Relaxed structures from a DFT study of Sc on Ta's site in SrBi2Ta2O9 (Cmc21)

They can include metastable forms and reference structures, such as a clean host or a free molecule. Learned potentials proposed many of the starting structures, and made any amorphous part.

A periodic cell (Bi16O72ScSr8Ta15), relaxed in r2SCAN with forces of up to 0.63 eV/Å left:
112
Lattice="0 0 -11.1166 0 11.1055 -5.5583 12.5713 -2.7764 0" pbc="T T T"
O 10.366 8.45 -15.539
O 1.672 8.4 -15.379
O 6.291 8.485 -15.102
O 12.534 3.935 -14.083
O 8.623 4.592 -14.119
O 3.951 7.344 -14.115
Ta 10.508 4.189 -13.987
Ta 2.089 6.954 -14.01
Sr 0.048 9.757 -13.948
Bi 5.034 4.027 -13.546
Bi 7.572 6.812 -13.514
Bi 4.983 9.556 -13.513
O 10.445 2.676 -12.775
O 2.094 5.468 -12.776
O 10.4 8.231 -12.764
O 1.695 2.706 -12.589
O 10.863 5.497 -12.589
O 1.678 8.234 -12.582
O 6.313 2.663 -12.425
O 6.304 5.468 -12.361
O 6.281 8.229 -12.341
O 8.645 0.985 -11.365
O 3.976 3.843 -11.423
O 0.008 4.428 -11.308
O 8.619 6.577 -11.312
O 12.555 7.201 -11.265
O 3.965 9.295 -11.327
Ta 10.496 1.383 -11.221
Ta 2.111 4.168 -11.212
Sr 0.014 6.942 -11.169
Ta 10.485 6.951 -11.202
Ta 2.106 9.728 -11.242
Sr 0.061 1.408 -11.122
Bi 7.579 -1.191 -10.774
Bi 5.086 1.596 -10.829
Bi 7.622 4.392 -10.819
Bi 5.007 7.17 -10.798
O 2.159 0.079 -10.003
O 10.442 2.882 -9.996
O 2.145 5.668 -9.975
O 10.439 8.445 -9.97
O 10.886 0.086 -9.822
O 1.783 2.9 -9.835
O 10.876 5.623 -9.824
O 1.695 8.387 -9.802
O 6.248 3.05 -9.702
O 6.335 0.166 -9.612
O 6.304 5.695 -9.602
O 6.281 8.425 -9.567
O 8.64 4.577 -8.613
O 12.501 -1.614 -8.504
O 8.625 -0.844 -8.542
O 12.56 3.891 -8.518
O 3.976 7.26 -8.525
Ta 10.52 -1.363 -8.424
Sc 2.128 1.415 -8.408
O 4.28 1.679 -8.41
Sr 0.058 4.144 -8.376
Ta 10.483 4.168 -8.438
Ta 2.102 6.975 -8.431
Sr 0.005 9.713 -8.402
Bi 5.01 4.302 -8.316
Bi 7.562 1.06 -7.978
Bi 7.618 6.72 -7.958
Bi 5.052 9.496 -7.973
O 5.265 2.2 -7.486
O 2.1 -0.177 -7.154
O 10.405 2.659 -7.216
O 2.126 5.48 -7.163
O 10.43 8.208 -7.214
O 10.853 -0.067 -7.017
O 1.71 2.778 -6.964
O 10.87 5.471 -7.039
O 1.686 8.27 -7.047
O 6.348 5.251 -6.909
O 6.304 -0.176 -6.77
O 6.316 8.172 -6.776
O 8.595 0.992 -5.771
O 8.625 6.507 -5.782
O 12.501 1.656 -5.694
Ta 2.153 4.134 -5.656
Ta 10.5 6.952 -5.655
O 12.544 7.213 -5.728
O 3.967 9.288 -5.73
Sr 0.031 1.415 -5.642
Ta 10.468 1.399 -5.649
Sr 0.023 6.932 -5.633
Ta 2.126 9.729 -5.634
O 3.972 3.788 -5.533
Bi 7.532 -1.207 -5.172
Bi 7.666 4.409 -5.089
Bi 5.006 7.176 -5.146
Bi 4.84 1.569 -5.02
O 2.172 0.097 -4.398
O 10.376 2.911 -4.425
O 2.054 5.675 -4.4
O 10.871 5.641 -4.259
O 10.834 0.071 -4.241
O 1.666 2.846 -4.23
O 6.312 2.854 -4.125
O 6.231 0.062 -3.954
O 6.336 5.702 -4.015
O 0.01 1.119 -2.966
O 3.936 1.798 -2.978
Ta 10.463 -1.365 -2.868
O 8.61 -1.011 -2.919
Ta 2.042 1.4 -2.863
Sr 0.013 4.189 -2.86
Bi 7.566 1.174 -2.451
O 2.122 -0.109 -1.64
O 10.914 -0.084 -1.473
O 6.283 -0.11 -1.21

A periodic cell (Bi36O162ScSr18Ta35, charge -2), relaxed in r2SCAN:
252
Lattice="12.5713 8.3291 0 12.5713 -8.3291 0 0 0 -16.6749" pbc="T T T"
Bi 7.533 -1.207 -16.307
Bi 17.623 -1.218 -16.303
Bi 20.152 1.578 -16.258
Bi 7.551 4.339 -16.324
Bi 17.602 4.341 -16.305
Bi 4.962 1.585 -16.172
O 2.144 0.061 -15.586
O 10.442 -2.679 -15.532
O 14.694 -2.658 -15.538
O 22.959 0.094 -15.542
O 10.447 2.865 -15.523
O 14.686 2.858 -15.526
O 10.877 -5.476 -15.392
O 14.233 -5.43 -15.422
O 10.877 0.063 -15.39
O 14.258 0.069 -15.389
O 10.877 5.62 -15.389
O 14.266 5.596 -15.397
O 6.284 -2.667 -15.111
O 18.879 -2.657 -15.129
O 6.272 0.09 -15.09
O 18.875 0.106 -15.102
O 6.343 2.894 -15.108
O 18.85 2.885 -15.104
O 12.475 -7.211 -14.084
O 12.568 -1.645 -14.082
O 8.629 -0.985 -14.091
O 16.517 -0.981 -14.096
O 21.19 1.825 -14.141
O 4.101 1.868 -14.115
O 12.568 3.914 -14.085
O 8.629 4.562 -14.09
O 16.518 4.553 -14.1
Ta 10.503 -6.943 -13.997
Sc 14.705 -6.911 -14.009
Sr 12.584 -4.178 -13.966
Ta 10.475 -1.379 -14.006
Ta 14.675 -1.375 -14.007
Sr 12.571 1.4 -13.982
Ta 10.476 4.186 -14.006
Ta 14.671 4.177 -14.006
Sr 12.619 6.966 -13.971
Bi 7.57 -4.363 -13.515
Bi 17.564 -4.422 -13.538
Bi 5.035 -1.567 -13.515
Bi 20.123 -1.585 -13.515
Bi 7.557 1.201 -13.513
Bi 17.603 1.21 -13.526
O 14.687 2.674 -12.757
O 10.439 -2.864 -12.747
O 14.693 -2.832 -12.723
O 2.095 -0.159 -12.696
O 22.96 -0.095 -12.739
O 10.449 2.694 -12.743
O 10.857 -5.611 -12.601
O 14.208 -5.542 -12.557
O 10.886 -0.058 -12.614
O 14.248 -0.052 -12.617
O 10.884 5.497 -12.613
O 14.264 5.456 -12.591
O 6.303 -2.869 -12.319
O 18.854 -2.851 -12.295
O 6.28 -0.096 -12.317
O 18.871 -0.092 -12.329
O 6.324 2.692 -12.306
O 18.853 2.677 -12.328
O 8.617 -4.56 -11.323
O 16.533 -4.554 -11.305
Ta 14.677 -4.215 -11.253
O 12.534 -3.888 -11.26
O 3.964 -1.809 -11.284
O 21.197 -1.804 -11.3
Ta 2.121 -1.385 -11.251
O 8.629 0.987 -11.334
O 16.516 0.996 -11.336
O 12.564 1.642 -11.298
O 12.546 7.174 -11.276
Sr 12.601 -6.957 -11.227
Ta 10.476 -4.174 -11.221
Sr 12.58 -1.4 -11.201
Ta 10.477 1.376 -11.228
Ta 14.673 1.373 -11.234
Sr 12.566 4.161 -11.192
Ta 10.476 6.927 -11.222
Bi 17.621 -1.237 -10.77
Bi 7.54 4.346 -10.767
Bi 7.549 -1.223 -10.739
Bi 5.043 1.559 -10.744
Bi 20.118 1.563 -10.742
Bi 17.602 4.347 -10.747
O 10.406 -2.683 -9.963
O 14.657 -2.685 -9.954
O 23.014 0.084 -9.962
O 10.437 2.857 -9.961
O 14.689 2.854 -9.968
O 2.114 0.057 -9.927
O 10.871 -5.497 -9.83
O 14.269 -5.491 -9.811
O 10.874 0.058 -9.835
O 14.261 0.06 -9.836
O 10.861 5.599 -9.825
O 14.234 5.584 -9.825
O 18.875 0.077 -9.556
O 6.309 -2.694 -9.54
O 18.839 -2.699 -9.538
O 6.277 0.086 -9.548
O 6.304 2.86 -9.542
O 18.846 2.859 -9.544
O 12.568 -7.19 -8.525
Ta 10.477 -6.929 -8.452
O 12.55 -1.632 -8.517
Ta 14.677 -1.389 -8.469
O 8.617 -0.986 -8.544
O 16.519 -1.006 -8.538
O 3.95 1.766 -8.546
O 21.197 1.773 -8.541
O 12.557 3.901 -8.509
Ta 14.666 4.191 -8.467
O 16.519 4.547 -8.549
O 8.616 4.553 -8.514
Ta 14.674 -6.93 -8.45
Sr 12.58 -4.152 -8.436
Ta 10.468 -1.378 -8.448
Sr 12.572 1.392 -8.422
Ta 10.462 4.174 -8.443
Sr 12.578 6.948 -8.438
Bi 7.541 -4.351 -7.964
Bi 17.61 -4.343 -7.972
Bi 5.032 -1.572 -7.962
Bi 20.117 -1.579 -7.966
Bi 7.543 1.208 -7.962
Bi 17.604 1.195 -7.97
O 10.441 -2.865 -7.188
O 14.68 -2.86 -7.183
O 2.11 -0.079 -7.171
O 23.029 -0.086 -7.185
O 10.437 2.685 -7.182
O 14.673 2.69 -7.19
O 10.881 -5.613 -7.055
O 10.863 -0.059 -7.051
O 14.254 -0.059 -7.062
O 10.879 5.493 -7.052
O 14.266 5.494 -7.055
O 14.264 -5.615 -7.048
O 6.299 -2.878 -6.769
O 18.841 -2.873 -6.766
O 6.267 -0.094 -6.77
O 18.874 -0.1 -6.77
O 6.302 2.685 -6.766
O 18.843 2.674 -6.768
O 8.628 -4.563 -5.769
O 16.518 -4.548 -5.771
O 3.948 -1.778 -5.772
O 21.198 -1.774 -5.772
O 8.614 0.995 -5.766
O 16.517 0.999 -5.781
Ta 10.476 -4.179 -5.671
Ta 14.671 -4.178 -5.673
O 12.568 -3.917 -5.749
Sr 12.573 -1.395 -5.652
Ta 10.465 1.375 -5.668
Ta 14.668 1.373 -5.687
O 12.557 1.633 -5.745
Sr 12.575 4.149 -5.652
Ta 10.475 6.928 -5.671
Ta 14.671 6.927 -5.671
O 12.571 7.184 -5.742
Sr 12.576 -6.954 -5.646
Bi 7.543 -1.205 -5.172
Bi 17.6 -1.214 -5.181
Bi 5.027 1.564 -5.184
Bi 20.116 1.563 -5.186
Bi 7.537 4.335 -5.181
Bi 17.604 4.337 -5.176
O 10.455 -2.692 -4.414
O 14.681 -2.69 -4.412
O 2.119 0.088 -4.418
O 23.03 0.086 -4.41
O 10.435 2.86 -4.408
O 14.677 2.854 -4.414
O 10.884 -5.493 -4.274
O 14.266 -5.493 -4.277
O 10.872 0.059 -4.275
O 14.26 0.058 -4.285
O 10.875 5.611 -4.275
O 14.266 5.608 -4.278
O 6.3 -2.684 -3.986
O 18.842 -2.684 -3.991
O 6.266 0.1 -3.99
O 18.87 0.097 -3.993
O 6.298 2.867 -3.993
O 18.849 2.866 -3.991
O 12.577 -7.188 -2.972
O 12.564 -1.63 -2.969
O 8.622 -1.01 -3.014
O 16.518 -1.001 -3.002
O 3.951 1.767 -3.003
O 21.205 1.774 -2.995
O 12.56 3.901 -2.983
O 16.519 4.533 -2.996
O 8.623 4.555 -2.991
Ta 10.483 -6.928 -2.887
Ta 14.674 -6.933 -2.89
Sr 12.582 -4.151 -2.86
Ta 10.468 -1.38 -2.892
Ta 14.671 -1.378 -2.893
Sr 12.572 1.391 -2.873
Ta 10.474 4.177 -2.89
Ta 14.668 4.176 -2.891
Sr 12.577 6.948 -2.86
Bi 17.599 -4.354 -2.383
Bi 7.554 -4.35 -2.391
Bi 5.034 -1.561 -2.396
Bi 20.119 -1.563 -2.407
Bi 7.526 1.23 -2.384
Bi 17.61 1.216 -2.395
O 2.119 -0.114 -1.666
O 10.433 -2.865 -1.641
O 14.68 -2.854 -1.645
O 23.034 -0.093 -1.641
O 10.443 2.689 -1.627
O 14.679 2.684 -1.632
O 10.889 -5.619 -1.491
O 14.282 -5.612 -1.502
O 10.866 -0.062 -1.495
O 14.264 -0.057 -1.498
O 10.884 5.485 -1.497
O 14.243 5.473 -1.51
O 6.307 -2.881 -1.204
O 18.842 -2.865 -1.211
O 6.294 -0.129 -1.225
O 18.867 -0.109 -1.217
O 6.316 2.702 -1.208
O 18.848 2.681 -1.21
O 21.204 -1.782 -0.253
O 8.631 -4.556 -0.223
O 16.534 -4.53 -0.199
O 12.558 -3.886 -0.219
O 3.956 -1.804 -0.236
O 8.62 1.003 -0.203
O 16.518 1.011 -0.216
O 12.563 1.637 -0.191
O 12.563 7.19 -0.186
Ta 10.487 -4.176 -0.108
Ta 14.675 -4.181 -0.094
Ta 2.112 -1.389 -0.104
Sr 12.576 -1.39 -0.085
Ta 10.47 1.377 -0.111
Ta 14.672 1.376 -0.113
Sr 12.574 4.158 -0.085
Ta 10.478 6.937 -0.111
Sr 12.608 -6.946 -0.044

A periodic cell (Bi36O162ScSr18Ta35), relaxed in r2SCAN with forces of up to 0.10 eV/Å left:
252
Lattice="12.5713 8.3291 0 12.5713 -8.3291 0 0 0 -16.6749" pbc="T T T"
Bi 5.116 1.52 -16.513
Bi 7.54 -1.231 -16.274
Bi 17.586 -1.175 -16.307
Bi 20.137 1.579 -16.288
Bi 17.617 4.343 -16.29
Bi 7.541 4.351 -16.287
O 14.723 -2.653 -15.557
O 2.119 0.054 -15.587
O 10.456 -2.696 -15.526
O 22.985 0.076 -15.531
O 14.685 2.844 -15.522
O 10.459 2.856 -15.524
O 10.884 -5.504 -15.396
O 14.348 -5.421 -15.419
O 10.882 0.055 -15.401
O 14.26 0.063 -15.398
O 10.88 5.604 -15.397
O 14.281 5.586 -15.408
O 6.337 -2.707 -15.111
O 18.825 -2.705 -15.064
O 6.24 0.108 -15.126
O 18.892 0.075 -15.099
O 6.208 2.847 -15.126
O 18.844 2.856 -15.096
O 12.508 -7.234 -14.063
Sc 14.516 -6.891 -14.069
O 12.574 -1.639 -14.087
O 8.621 -1 -14.142
O 16.53 -0.996 -14.117
O 21.181 1.779 -14.118
O 12.573 3.92 -14.083
O 8.625 4.546 -14.12
O 16.534 4.497 -14.123
Ta 10.469 -6.935 -14.003
Sr 12.584 -4.152 -13.983
Ta 10.475 -1.378 -14.016
Ta 14.678 -1.373 -14.016
Sr 12.576 1.398 -13.991
Ta 10.477 4.173 -14.016
Ta 14.685 4.172 -14.015
Sr 12.587 6.923 -14.016
Bi 7.547 -4.333 -13.511
Bi 17.676 -4.204 -13.521
Bi 5.004 -1.537 -13.471
Bi 20.135 -1.521 -13.526
Bi 7.529 1.221 -13.541
Bi 17.613 1.216 -13.52
O 3.551 0.567 -13.003
O 10.438 -2.856 -12.746
O 14.705 -2.822 -12.73
O 2.25 -0.097 -12.699
O 22.978 -0.096 -12.743
O 10.466 2.696 -12.744
O 14.681 2.693 -12.738
O 10.865 -5.61 -12.616
O 14.231 -5.522 -12.581
O 10.87 -0.059 -12.623
O 14.272 -0.044 -12.626
O 10.89 5.497 -12.619
O 14.297 5.486 -12.608
O 6.235 2.651 -12.386
O 6.327 -2.874 -12.285
O 18.865 -2.859 -12.346
O 6.296 -0.106 -12.331
O 18.886 -0.095 -12.327
O 18.843 2.685 -12.316
O 12.652 7.236 -11.397
O 8.625 -4.568 -11.317
O 16.556 -4.512 -11.281
Ta 14.697 -4.206 -11.256
O 12.541 -3.894 -11.267
O 3.955 -1.798 -11.31
O 21.211 -1.776 -11.313
O 8.615 1.019 -11.349
O 16.526 0.996 -11.324
O 12.57 1.616 -11.3
Sr 12.598 -6.922 -11.208
Ta 10.482 -4.171 -11.227
Sr 12.583 -1.396 -11.204
Ta 10.465 1.368 -11.237
Ta 14.674 1.371 -11.234
Sr 12.573 4.12 -11.226
Ta 10.479 6.923 -11.243
Ta 14.666 6.858 -11.143
Bi 5.013 1.566 -10.752
Bi 17.626 4.32 -10.753
Bi 7.546 -1.229 -10.739
Bi 17.592 -1.196 -10.714
Bi 20.135 1.575 -10.74
Bi 7.576 4.33 -10.682
O 10.42 -2.69 -9.957
O 14.651 -2.679 -9.959
O 23.08 0.065 -9.965
O 10.457 2.861 -9.976
O 14.686 2.86 -9.966
O 2.144 0.053 -9.932
O 10.944 5.613 -9.856
O 10.877 -5.501 -9.836
O 14.291 -5.498 -9.82
O 10.854 0.053 -9.839
O 14.273 0.063 -9.834
O 14.231 5.581 -9.803
O 18.859 -2.674 -9.551
O 6.311 -2.698 -9.534
O 6.272 0.072 -9.543
O 18.874 0.1 -9.539
O 6.328 2.87 -9.535
O 18.857 2.863 -9.539
O 16.526 -1.004 -8.564
O 21.207 1.755 -8.562
O 8.651 4.572 -8.608
O 12.584 -7.181 -8.519
Ta 10.489 -6.929 -8.455
O 12.561 -1.62 -8.514
Ta 14.672 -1.393 -8.466
O 8.613 -1.006 -8.52
O 3.961 1.777 -8.51
O 12.571 3.887 -8.507
Ta 10.508 4.173 -8.458
O 16.515 4.545 -8.546
Ta 14.684 -6.924 -8.44
Sr 12.587 -4.15 -8.44
Ta 10.462 -1.381 -8.448
Sr 12.569 1.369 -8.426
Ta 14.681 4.14 -8.422
Sr 12.568 6.965 -8.389
Bi 7.553 -4.339 -7.964
Bi 17.607 -4.346 -7.968
Bi 5.039 -1.567 -7.974
Bi 20.12 -1.547 -7.959
Bi 7.54 1.198 -7.972
Bi 17.608 1.216 -7.959
O 10.457 -2.862 -7.18
O 14.69 -2.865 -7.186
O 2.115 -0.092 -7.181
O 23.037 -0.086 -7.185
O 10.435 2.699 -7.191
O 14.706 2.669 -7.183
O 10.88 -5.613 -7.061
O 10.865 -0.053 -7.059
O 14.272 -0.064 -7.057
O 10.874 5.495 -7.065
O 14.268 5.48 -7.053
O 14.271 -5.615 -7.045
O 6.308 -2.872 -6.771
O 18.859 -2.873 -6.777
O 6.268 -0.098 -6.764
O 18.875 -0.091 -6.766
O 6.305 2.679 -6.769
O 18.851 2.684 -6.768
O 8.629 -4.56 -5.77
O 16.528 -4.551 -5.765
O 3.955 -1.786 -5.767
O 21.197 -1.772 -5.776
O 8.618 0.999 -5.762
O 16.524 0.991 -5.758
O 12.568 1.633 -5.753
Ta 10.479 -4.182 -5.671
Ta 14.678 -4.178 -5.671
O 12.573 -3.922 -5.741
Sr 12.567 -1.401 -5.659
Ta 10.466 1.373 -5.675
Ta 14.672 1.355 -5.666
Ta 10.475 6.93 -5.668
Ta 14.682 6.925 -5.67
O 12.571 7.179 -5.744
Sr 12.58 -6.953 -5.643
Sr 12.569 4.15 -5.638
Bi 7.545 -1.226 -5.204
Bi 17.609 -1.209 -5.184
Bi 5.04 1.566 -5.193
Bi 20.127 1.567 -5.18
Bi 7.556 4.339 -5.193
Bi 17.608 4.33 -5.194
O 10.444 -2.698 -4.406
O 14.688 -2.687 -4.418
O 2.124 0.086 -4.42
O 23.024 0.08 -4.406
O 10.449 2.857 -4.411
O 14.689 2.851 -4.412
O 10.881 -5.502 -4.279
O 14.274 -5.498 -4.278
O 10.867 0.056 -4.282
O 14.251 0.053 -4.281
O 10.873 5.603 -4.283
O 14.269 5.604 -4.283
O 6.304 -2.693 -4.004
O 18.861 -2.682 -3.994
O 6.286 0.085 -3.996
O 18.88 0.093 -3.987
O 6.322 2.86 -4.001
O 18.847 2.864 -3.987
O 12.57 -7.198 -2.965
O 12.559 -1.629 -2.977
O 8.621 -0.989 -2.983
O 16.523 -1.005 -3.001
O 3.958 1.776 -2.97
O 21.201 1.781 -2.999
O 12.571 3.907 -2.978
O 8.622 4.544 -2.995
O 16.525 4.568 -2.997
Ta 10.477 -6.931 -2.89
Sr 12.579 -4.154 -2.869
Ta 10.478 -1.381 -2.894
Ta 14.673 -1.371 -2.902
Ta 2.108 1.398 -2.893
Sr 12.567 1.395 -2.871
Ta 10.472 4.173 -2.893
Ta 14.671 4.176 -2.893
Sr 12.578 6.942 -2.868
Bi 7.583 1.185 -2.467
Bi 7.555 -4.338 -2.405
Bi 17.602 -4.309 -2.444
Bi 5.014 -1.6 -2.422
Bi 20.127 -1.573 -2.398
Bi 17.62 1.216 -2.41
O 14.663 -2.853 -1.663
O 2.118 -0.114 -1.669
O 10.452 -2.865 -1.63
O 23.001 -0.094 -1.632
O 10.459 2.687 -1.632
O 14.705 2.684 -1.633
O 10.886 -5.618 -1.499
O 14.266 -5.615 -1.508
O 10.874 -0.06 -1.5
O 14.268 -0.059 -1.506
O 10.87 5.488 -1.506
O 14.252 5.475 -1.515
O 6.312 2.672 -1.254
O 18.852 -2.883 -1.213
O 6.319 -2.847 -1.224
O 18.877 -0.097 -1.212
O 6.244 -0.029 -1.206
O 18.853 2.691 -1.212
O 16.545 -4.518 -0.324
O 8.635 -4.559 -0.215
O 12.576 -3.914 -0.192
O 3.967 -1.786 -0.246
O 21.19 -1.828 -0.198
O 8.622 1.015 -0.222
O 16.523 0.971 -0.2
O 12.576 1.632 -0.197
O 12.552 7.174 -0.196
Sr 12.596 -6.953 -0.09
Ta 10.488 -4.183 -0.113
Ta 14.702 -4.164 -0.133
Ta 2.12 -1.393 -0.111
Sr 12.578 -1.398 -0.095
Ta 10.467 1.372 -0.118
Ta 14.669 1.373 -0.117
Sr 12.577 4.153 -0.096
Ta 10.475 6.927 -0.114

A periodic cell (Bi36O162ScSr18Ta35, charge -1, atomic moments summing to 0.9 μB), relaxed in r2SCAN:
252
Lattice="12.5713 8.3291 0 12.5713 -8.3291 0 0 0 -16.6749" pbc="T T T"
Bi 7.523 -1.208 -16.309
Bi 17.602 -1.209 -16.312
Bi 5.017 1.615 -16.253
Bi 20.142 1.573 -16.28
Bi 17.604 4.341 -16.31
Bi 7.573 4.363 -16.325
O 2.18 0.071 -15.588
O 10.442 -2.684 -15.534
O 14.698 -2.658 -15.549
O 22.976 0.09 -15.54
O 10.455 2.863 -15.528
O 14.695 2.858 -15.53
O 10.87 -5.48 -15.401
O 14.225 -5.428 -15.438
O 10.869 0.064 -15.401
O 14.259 0.071 -15.403
O 10.889 5.616 -15.4
O 14.273 5.602 -15.402
O 6.296 -2.681 -15.111
O 18.838 -2.692 -15.112
O 6.27 0.098 -15.092
O 18.884 0.084 -15.109
O 6.377 2.891 -15.105
O 18.844 2.868 -15.105
O 12.49 -7.207 -14.091
O 12.564 -1.63 -14.102
O 8.629 -0.997 -14.093
O 16.52 -0.99 -14.116
O 21.194 1.803 -14.134
O 4.091 2.003 -14.094
O 12.575 3.915 -14.089
O 8.638 4.576 -14.126
O 16.525 4.558 -14.107
Ta 10.501 -6.935 -14.006
Sc 14.659 -6.898 -14.018
Sr 12.58 -4.165 -13.983
Ta 10.488 -1.381 -14.016
Ta 14.673 -1.365 -14.025
Sr 12.572 1.404 -13.995
Ta 10.483 4.188 -14.015
Ta 14.674 4.181 -14.014
Sr 12.614 6.969 -13.978
Bi 17.685 -4.452 -13.484
Bi 7.562 -4.368 -13.527
Bi 5.029 -1.589 -13.507
Bi 20.122 -1.563 -13.538
Bi 7.6 1.145 -13.515
Bi 17.613 1.201 -13.524
O 14.698 2.683 -12.758
O 10.458 -2.859 -12.746
O 14.659 -2.816 -12.74
O 2.121 -0.151 -12.711
O 22.974 -0.091 -12.744
O 10.448 2.696 -12.749
O 10.865 -5.604 -12.61
O 14.195 -5.537 -12.568
O 10.887 -0.053 -12.626
O 14.258 -0.041 -12.633
O 10.886 5.498 -12.622
O 14.27 5.462 -12.602
O 6.308 -2.885 -12.323
O 18.854 -2.898 -12.343
O 6.286 -0.11 -12.312
O 18.876 -0.114 -12.33
O 6.382 2.654 -12.286
O 18.857 2.666 -12.328
O 16.554 -4.5 -11.443
O 8.624 -4.554 -11.321
Ta 14.669 -4.199 -11.279
O 12.558 -3.889 -11.254
O 3.969 -1.808 -11.307
O 21.192 -1.802 -11.339
Ta 2.123 -1.38 -11.263
O 8.642 0.969 -11.334
O 16.525 0.99 -11.335
O 12.572 1.642 -11.307
O 12.554 7.177 -11.29
Sr 12.603 -6.954 -11.227
Ta 10.478 -4.174 -11.229
Sr 12.588 -1.397 -11.212
Ta 10.486 1.377 -11.234
Ta 14.676 1.378 -11.242
Sr 12.576 4.166 -11.203
Ta 10.474 6.93 -11.236
Bi 7.56 -1.245 -10.736
Bi 17.588 -1.209 -10.73
Bi 5.074 1.518 -10.726
Bi 20.124 1.564 -10.739
Bi 7.576 4.328 -10.705
Bi 17.604 4.337 -10.743
O 10.425 -2.685 -9.966
O 14.69 -2.685 -9.968
O 23.017 0.077 -9.964
O 10.444 2.856 -9.967
O 14.694 2.854 -9.971
O 2.127 0.061 -9.939
O 10.88 -5.498 -9.841
O 14.333 -5.482 -9.829
O 10.888 0.055 -9.842
O 14.268 0.058 -9.85
O 10.861 5.6 -9.84
O 14.25 5.589 -9.836
O 18.846 -2.688 -9.557
O 6.29 0.078 -9.551
O 18.873 0.091 -9.55
O 6.309 -2.696 -9.542
O 6.312 2.86 -9.537
O 18.853 2.862 -9.544
O 8.625 -0.996 -8.551
O 16.527 -0.996 -8.563
O 12.586 -7.175 -8.542
Ta 10.484 -6.925 -8.46
O 12.57 -1.635 -8.527
Ta 10.478 -1.375 -8.456
Ta 14.676 -1.388 -8.475
Ta 2.12 1.399 -8.457
O 3.975 1.747 -8.541
O 21.205 1.775 -8.55
O 12.562 3.907 -8.523
Ta 10.48 4.178 -8.451
Ta 14.673 4.196 -8.472
O 8.621 4.545 -8.548
O 16.529 4.547 -8.549
Sr 12.584 6.955 -8.451
Sr 12.595 -4.156 -8.448
Sr 12.582 1.396 -8.43
Bi 7.55 -4.345 -7.965
Bi 17.609 -4.349 -7.954
Bi 5.031 -1.576 -7.956
Bi 20.113 -1.559 -7.963
Bi 17.605 1.217 -7.965
Bi 7.557 1.206 -7.944
O 10.46 -2.859 -7.191
O 14.696 -2.859 -7.192
O 2.119 -0.08 -7.182
O 23.044 -0.078 -7.19
O 10.447 2.692 -7.188
O 14.68 2.696 -7.196
O 10.888 -5.607 -7.066
O 14.282 -5.612 -7.06
O 10.875 -0.054 -7.064
O 14.271 -0.057 -7.072
O 10.88 5.498 -7.065
O 14.268 5.498 -7.065
O 6.307 -2.875 -6.768
O 18.845 -2.869 -6.775
O 6.274 -0.097 -6.77
O 18.874 -0.092 -6.772
O 6.312 2.685 -6.76
O 18.851 2.682 -6.77
O 8.634 -4.556 -5.778
O 16.53 -4.545 -5.777
O 12.579 -3.917 -5.755
O 3.953 -1.78 -5.781
O 21.202 -1.768 -5.786
O 8.623 1.001 -5.778
O 16.526 1.006 -5.781
O 12.567 1.635 -5.754
O 12.577 7.186 -5.751
Sr 12.583 -6.949 -5.656
Ta 10.482 -4.176 -5.679
Ta 14.678 -4.175 -5.678
Sr 12.579 -1.393 -5.659
Ta 10.475 1.378 -5.675
Ta 14.673 1.38 -5.689
Sr 12.58 4.154 -5.657
Ta 10.481 6.934 -5.678
Ta 14.675 6.931 -5.678
Bi 7.542 -1.216 -5.178
Bi 17.6 -1.205 -5.182
Bi 5.033 1.566 -5.178
Bi 20.124 1.567 -5.185
Bi 7.545 4.343 -5.18
Bi 17.606 4.336 -5.181
O 10.459 -2.693 -4.415
O 14.691 -2.688 -4.42
O 2.125 0.089 -4.424
O 23.032 0.084 -4.412
O 10.45 2.859 -4.41
O 14.684 2.856 -4.416
O 10.887 -5.495 -4.285
O 14.275 -5.495 -4.289
O 10.876 0.057 -4.288
O 14.266 0.059 -4.295
O 10.881 5.61 -4.288
O 14.27 5.609 -4.288
O 6.303 -2.685 -3.99
O 18.848 -2.674 -3.995
O 6.274 0.097 -3.992
O 18.876 0.099 -3.993
O 6.305 2.873 -3.986
O 18.852 2.868 -3.993
O 12.58 -7.187 -2.979
O 12.569 -1.627 -2.976
O 8.624 -0.996 -3.006
O 16.524 -0.993 -3.005
O 3.955 1.777 -3
O 21.208 1.776 -3.002
O 12.568 3.911 -2.981
O 16.525 4.545 -3.002
O 8.627 4.559 -2.999
Ta 10.487 -6.925 -2.894
Ta 14.676 -6.929 -2.895
Sr 12.583 -4.148 -2.871
Ta 10.472 -1.375 -2.899
Ta 14.674 -1.373 -2.9
Sr 12.575 1.398 -2.881
Ta 10.478 4.183 -2.897
Ta 14.672 4.185 -2.895
Sr 12.582 6.952 -2.867
Bi 7.554 -4.342 -2.4
Bi 17.599 -4.338 -2.396
Bi 5.024 -1.566 -2.4
Bi 20.118 -1.551 -2.412
Bi 7.535 1.215 -2.398
Bi 17.61 1.221 -2.404
O 14.686 -2.85 -1.653
O 2.125 -0.108 -1.67
O 10.437 -2.856 -1.643
O 23.031 -0.088 -1.64
O 10.45 2.698 -1.632
O 14.691 2.691 -1.637
O 10.888 -5.612 -1.502
O 14.277 -5.606 -1.515
O 10.874 -0.053 -1.507
O 14.268 -0.051 -1.51
O 10.881 5.495 -1.506
O 14.253 5.482 -1.516
O 6.311 -2.868 -1.211
O 18.848 -2.858 -1.215
O 6.27 -0.098 -1.213
O 18.872 -0.096 -1.218
O 6.306 2.697 -1.204
O 18.85 2.688 -1.212
O 8.63 -4.553 -0.229
O 16.533 -4.541 -0.223
O 12.56 -3.885 -0.225
O 3.959 -1.809 -0.245
O 21.204 -1.779 -0.228
O 8.623 1.007 -0.216
O 16.523 0.999 -0.216
O 12.571 1.639 -0.195
O 12.572 7.195 -0.186
Sr 12.604 -6.942 -0.058
Ta 10.485 -4.174 -0.119
Ta 14.672 -4.178 -0.105
Ta 2.118 -1.38 -0.105
Sr 12.575 -1.387 -0.101
Ta 10.471 1.382 -0.121
Ta 14.674 1.382 -0.123
Sr 12.581 4.164 -0.096
Ta 10.485 6.941 -0.115
